Computed values

Experimentally, unstrained MoB (I41/amd) has a volume of 10.23 Å³/atom (diffraction). Within PBEsol, alpha-MoB (under uniaxial strain of +1% in the [110] direction) is found to have an atomic volume of 10.2 Å3/atom.